Calculated properties

With r²SCAN+rVV10, we obtain for γ-copper(I) iodide a theoretical smallest direct gap of 1.673 eV. In the lab, it shows a band gap of 2.95 eV (sphalerite, 298 K, direct). Calculations on tetragonal C₂IrU₂ (space group I4/mmm, tetragonal) with DFT (LDA) yield a formation energy of -0.2 eV per atom. Calculations on C2H8CaN2O4Te2 (space group P21/c) (at 8 GPa) with hybrid DFT (HSE06) yield a theoretical smallest direct gap of 3.922 eV. Calculations on tetragonal NRu₂Zr (space group P4/nmm, tetragonal) with DFT (PBEsol) yield a density of states within about 0.2 eV of the Fermi level of 0.972 states/eV per atom, a spin polarisation near the Fermi level of 20.39 % and a largest spin moment on one atom of 0.269 μB. Calculations on cubic hafnium silicate (space group F4̄3m, cubic) (uniaxially strained by +2.4% along [110]) with DFT (PBEsol) (remark: without LO-TO splitting) yield a highest zone-center phonon frequency of 1056 cm⁻¹. In experiments on unstrained HfSiO4 (I41/amd), the highest zone-centre phonon is 1022 cm⁻¹ (powder, Raman spectroscopy). Calculations on hexagonal Cl₂ILi (space group P6₃/mmc, hexagonal) (at p = 2 GPa) with DFT (r2SCAN) yield a volume of 25 Å³ per atom. With DFT (PBEsol), we obtain for trigonal Ba₂CoO₂S₂Zn (space group P3m1, trigonal) ((0001)-plane biaxial strain: +1.2%) a largest spin moment on one atom of 2.318 μB, an energy relative to the unstrained cell of 1.863 meV/atom and a mean in-plane stress, positive in tension of 1.294 GPa. With hybrid DFT (HSE06), we obtain for tetragonal Ga₆Sr (space group P4/mmm, tetragonal) a theoretical band gap of 0.0 eV. With DFT (PBEsol), we obtain for hexagonal Co₆Ge₄Si₂Zr (space group P6̄m2, hexagonal) ((0001)-plane biaxial strain: +3%) a density of states within about 0.4 eV of the Fermi level of 0.720 states/eV per atom, an energy relative to the unstrained cell of 23.54 meV/atom and a mean in-plane stress, positive in tension of 9.625 GPa. With DFT (PBEsol), we obtain for Ru7Co3 (space group P-6m2) a density of states within about 0.2 eV of the Fermi level of 0.968 states/eV per atom, a spin polarisation near the Fermi level of -5.91 % and a largest spin moment on one atom of 1.164 μB. Calculations on tetragonal AlCuNi₂ (space group P4/mmm, tetragonal) with DFT (PBEsol) (remark: without LO-TO splitting) yield a highest zone-center phonon frequency of 331 cm⁻¹. Calculations on trigonal As₂BaHfO₈ (space group P3̄m1, trigonal) with hybrid DFT (HSE06) yield a theoretical band gap of 5.8 eV. With DFT (r2SCAN), we obtain for monoclinic GaPt₂S₃ (space group Cm, monoclinic) a density of states within about 0.4 eV of the Fermi level of 0.307 states/eV per atom. Calculations on monoclinic AlAs₃GaIn₃P₂ (space group Pm, monoclinic) (uniaxially strained by -1.6% along [001]) with DFT (r2SCAN) yield a mean electron effective mass of 0.09 electron masses. Calculations on orthorhombic Cd₂Mg₃S₃Se₂ (space group Imm2, orthorhombic) ((010)-plane biaxial strain: +1.6%) with BEEF-vdW (remark: doubtful) yield a hole mass (harmonic mean over directions) of 0.522 m_e. Calculations on tetragonal carbon ditelluride (space group P4₂/mnm, tetragonal) (at p = 2 GPa) with r²SCAN+rVV10 yield a lattice constant a of 5.503 Å, a lattice constant c of 5.917 Å, a density of 4.952 g/cm³, a mean distance to the nearest neighbour of 1.897 Å and a mean distance from the Te site to its first shell of neighbours of 1.897 Å. Calculations on CrRh2Te4 (space group C2/m) (-3% biaxial strain in the (100) plane, other dimensions held) with DFT (PBEsol) yield a net magnetic moment of 0.3 μB per atom. Calculations on tetragonal CHN (space group I4mm, tetragonal) (at p = 3 GPa) with rev-vdW-DF2 (remark: doubtful) yield a hole mass (harmonic mean over directions) of 2.034 m_e. With SevenNet-0 (machine-learned potential), we obtain for hexagonal AgCu₇ (space group P6̄m2, hexagonal) a bulk modulus of 111 GPa. Calculations on TlSe-type GaInSe₂ (uniaxially strained by +2.4% along [110]) with hybrid DFT (HSE06) yield a theoretical band gap of 0.3 eV. With DFT (PBEsol), we obtain for cubic AlPtRuW (space group F4̄3m, cubic) a theoretical band gap of 0.0 eV. With r²SCAN-L, we obtain for orthorhombic CrMnV₆ (space group Cmmm, orthorhombic) (at p = 5 GPa) a density of states within about 0.2 eV of the Fermi level of 1.239 states/eV per atom. Calculations on tetragonal CaNO₂Ta (space group P4mm, tetragonal) with WC yield a volume of 13 Å³ per atom. With SevenNet-0 (machine-learned potential), we obtain for PdCo2AsTe (space group P21/m) a formation energy of -0.3 eV per atom. Calculations on tetragonal CdO₃Sr₂ (space group I4/mmm, tetragonal) with hybrid DFT (HSE06) yield a formation energy of -2.2 eV per atom. Calculations on rhombohedral C₅Ti₄W (space group R3m, rhombohedral) with DFT (r2SCAN) yield a density of states within about 0.2 eV of the Fermi level of 0.090 states/eV per atom. With PET-OMat-S (machine-learned potential), we obtain for rhombohedral CrN₅VW₃ (space group R3m, rhombohedral) (remark: not the ground state) a formation energy of -0.2 eV per atom. Calculations on orthorhombic CSr₃ (space group Cmme, orthorhombic) (at p = 1 GPa) with hybrid DFT (HSE06) yield a density of states within about 0.2 eV of the Fermi level of 0.702 states/eV per atom. With DFT (r2SCAN), we obtain for Hf3RuRh2 (space group P4/mmm) a volume of 17 Å³ per atom. With DFT (PBEsol), we obtain for double perovskite strontium aluminum niobate (+3% (001) biaxial strain, out-of-plane dimension fixed) an energy relative to the unstrained cell of 25.05 meV/atom and a mean in-plane stress, positive in tension of 10.66 GPa. With SCAN+rVV10, we obtain for gamma-nitrogen (N) a volume of 18 Å³ per atom. Calculations on CoCuAuNi2 (space group P4mm) with DFT (LDA) yield a net magnetic moment of 0.5 μB per atom.